Calculated properties

When InIr₈ [#139] is calculated with r²SCAN, the unit-cell edge length a is 8.271 Å and the c is 3.897 Å.

When Si_{P} (site 2 of 2) in ordered ZnSnP₁.₅As₀.₅ [#5] (16.7% Si) is calculated with r²SCAN, the unit-cell edge length a is 12.84 Å, the unit cell dimension b is 5.693 Å, the c is 5.721 Å, the doped-site bond distance d_avg, averaged over the 4 nearest neighbours is 2.484 Å and the relative change in volume per atom is 0.736 %.

When NiV₁₂Si₃ [#47] is calculated with r²SCAN, the unit-cell edge length a is 4.643 Å, the unit cell dimension b is 4.676 Å and the c is 9.351 Å.

When Ba2BiSbO6 [R-3] is calculated with r²SCAN, the unit-cell edge length a is 6.080 Å and the c is 14.73 Å. In experiments on it, a = 6.059, c = 14.781 Å (diffraction).

We ran r²SCAN on Pd_{Au} (8-fold site) in Au₃NbZr₄ [#123] (1 in 12) and found that its unit-cell edge length a is 3.328 Å, its c is 14.37 Å, its doped-site bond distance d_avg, averaged over the 8 nearest neighbours is 2.951 Å and its relative change in volume per atom is -0.345 %.

When ordered Si₀.₅Ge₀.₅ [#156] is calculated with r²SCAN, the unit-cell edge length a is 7.851 Å and the c is 9.592 Å.

When SnRe₃S₄Te₄ [#160] is calculated with r²SCAN, the unit-cell edge length a is 7.083 Å and the c is 20.71 Å.

When Ta substituting for Hf in HfMn4In [F-43m] (1 in 4) is calculated with r²SCAN, the unit-cell edge length a is 7.402 Å, the doped-site bond distance d_avg, averaged over the 16 nearest neighbours is 3.078 Å and the relative change in volume per atom is -0.554 %.

When Te substituting for Se in Ni3InSnSe2 [R-3m] (1 in 8) is calculated with r²SCAN, the unit-cell edge length a is 5.455 Å, the c is 14.13 Å, the doped-site bond distance d_avg, averaged over the 3 nearest neighbours is 2.428 Å and the relative change in volume per atom is 1.491 %.

We ran r²SCAN on Ti₂GeN [#194] and found that its unit-cell edge length a is 3.025 Å and its c is 12.86 Å.

We ran r²SCAN on quadruple perovskite Cu₃Fe₄LuO₁₂ (remark: doubtful) and found that its unit-cell edge length a is 7.266 Å. Experiment gives it a = 7.303 Å (300 K, diffraction).

We ran r²SCAN on GaCoMnTa [#216] and found that its unit-cell edge length a is 5.898 Å.

We ran r²SCAN on Zr4CuGa [I422] and found that its unit-cell edge length a is 6.881 Å, its c is 4.976 Å, its mass per unit volume is 7.022 g/cm³, its mean distance to the closest neighbouring atom is 2.754 Å and its mean bond length at the Ga site for 2-fold coordination is 2.488 Å.

We ran r²SCAN on RhLa₂Ge [#38] and found that its unit-cell edge length a is 4.327 Å, its unit cell dimension b is 4.402 Å and its c is 10.68 Å.

When Se_{Br} (site 2 of 5) in Hf₂CsBr₉ [#13] (1 in 36) is calculated with HSE06, the unit-cell edge length a is 10.71 Å, the unit cell dimension b is 7.403 Å, the c is 13.49 Å, the average distance from the dopant site to its nearest neighbor is 2.560 Å and the relative change in volume per atom is 1.872 %.

When CaF₂ [#189] is calculated with HSE06, the unit-cell edge length a is 6.036 Å and the c is 3.520 Å.

When Se_{Sb} (site 1 of 2) in ordered ZnSnAs₀.₅Sb₁.₅ [#5] (1 in 12) is calculated with r²SCAN, the unit-cell edge length a is 13.79 Å, the unit cell dimension b is 6.213 Å, the c is 6.213 Å, the doped-site bond distance d_avg, averaged over the 4 nearest neighbours is 2.697 Å and the relative change in volume per atom is -0.269 %.

When Y₆Ge₂SbSe₃ [#2] is calculated with r²SCAN, the unit-cell edge length a is 4.174 Å, the unit cell dimension b is 8.371 Å and the c is 9.327 Å.

When ordered Mg₀.₇₅Zn₀.₂₅Pt [#139] is calculated with r²SCAN, the unit-cell edge length a is 4.139 Å and the c is 14.09 Å.

We ran r²SCAN on Au₄ZrSc₅ [#123] and found that its unit-cell edge length a is 3.337 Å and its c is 18.20 Å.

When AlMoW₂ [#40] is calculated with r²SCAN, the unit-cell edge length a is 4.984 Å, the unit cell dimension b is 7.006 Å and the c is 7.005 Å.

When Ga_{Si} in InLa₂Si₂ [#127] (1 in 12) is calculated with r²SCAN, the unit-cell edge length a is 7.517 Å, the c is 4.518 Å, the average distance from the dopant site to its nearest neighbor is 2.482 Å and the relative change in volume per atom is -0.039 %.

We ran r²SCAN on P substituting for S (site 2 of 3) in Cu2CdSnS4 [Pmn21] (12.5% P) and found that its unit-cell edge length a is 7.787 Å, its unit cell dimension b is 6.735 Å, its c is 6.472 Å, its doped-site bond distance d_avg, averaged over the 4 nearest neighbours is 2.359 Å and its relative change in volume per atom is 0.048 %.

When Sn_{Nb} in NbFeBa₂O₆ [#225] (1 in 4) is calculated with r²SCAN (remark: not the ground state), the unit-cell edge length a is 8.107 Å, the doped-site bond distance d_avg, averaged over the 6 nearest neighbours is 2.086 Å and the relative change in volume per atom is -0.234 %.